Computed values

DFT (PBEsol) predicts that gahnite (zinc aluminate) has a volume per atom of 9.5 Å³/atom. In the lab, ZnAl2O4 (Fd-3m) shows a volume of 9.46 Å³/atom (diffraction). revPBE gives neutral cobalt on the lithium site (Co_Li) in LiScCoH5 in P4/nmm (simulation box of 32 atoms) a net spin magnetic moment per cell of 2.008 μB and a highest spin moment of any atom of 1.935 μB. GFN1-xTB (tight binding) predicts that In4GaAlN6 in Cm has a compression modulus of 83 GPa. DFT-LDA gives the Pb5S3Se2 (11-20) surface in R-3m (8.5-Å-thick slab) an electron affinity (EA) of 3.81 eV. DFT (PBE) gives neutral strontium on the zirconium site (Sr_Zr) in Sr2ZrSnO6 in I4/m (simulation box of 40 atoms) a net spin magnetic moment per cell of 2.001 μB and a highest spin moment of any atom of 0.217 μB. HSE06@PBE gives the (100) surface of rutile HfO2 in P42/mnm (4.9 Å film) a calculated bandgap energy of 5.90 eV. In experiments on bulk HfO2 (amorphous), the band gap is 5.7 eV (electron energy loss spectroscopy). DFT (PBE) gives a (100) thin film of Pd2Ni3 (~7 Å thick ({211} of the parent cubic lattice), outermost Pd replaced by Au) a DOS within ~0.2 eV of EF of 1.627 states/eV per atom, a spin polarization near the Fermi level of -80.13 % and a highest spin moment of any atom of 0.769 μB. DFT (PBEsol) gives neutral tellurium on the zinc site (Te_Zn) (site 1 of 3) in Cd2HgZn3Te6 in P3m1 (36-atom simulation cell, with respect to the elemental phases) (remark: doubtful) a formation energy of 2.40 eV. DFT (PBEsol) predicts that a neutral Ge vacancy (next to 3 Ge and 1 Sn) in SnGe3 in R3m (28-atom cell) has an avg. 1NN radial relaxation around the defect (+ outward, − inward) of -0.507 Å and a maximum change in position of a host atom of 2.084 Å. DFT (r2SCAN) predicts that Ti2PtNiSi2 in Pmc21 has a calculated bandgap energy of 0.00 eV. rVV10 gives a two-dimensional (2D) nanosheet of HfSn3S8 in P-3m1 (1-layer slab) a valence band maximum below the vacuum level of 6.94 eV. DFT (PBEsol) gives SiGe in Pmna (biaxially strained by -3% in the (001) plane) a calculated occupied-unoccupied gap of 0.000 eV. DFT (PBEsol) gives the (11-20) surface of TlYS2 in R-3m (5.9 Å film) a valence band maximum below the vacuum level of 4.22 eV. DFT (PBEsol) predicts that a neutral Mo vacancy in HfMoN2 in P-6m2 (36-atom cell) has a DOS within ~0.4 eV of EF of 0.468 states/eV per atom. hybrid DFT (HSE06) predicts that a gallium-for-carbon substitution (Ga_C) in CsCNS in Pnma (1-in-8 replacement) has a calculated occupied-unoccupied gap of 2.291 eV, a net spin magnetic moment per cell of 1 μB and a highest spin moment of any atom of 0.578 μB. MACE-MPA-0+D3(BJ) (machine-learned potential) gives mercurous sulfate in P2/c a formation energy of -1.15 eV per atom. Experiment gives it a formation enthalpy of -740 kJ/mol (298.15 K, CODATA evaluation of measurements).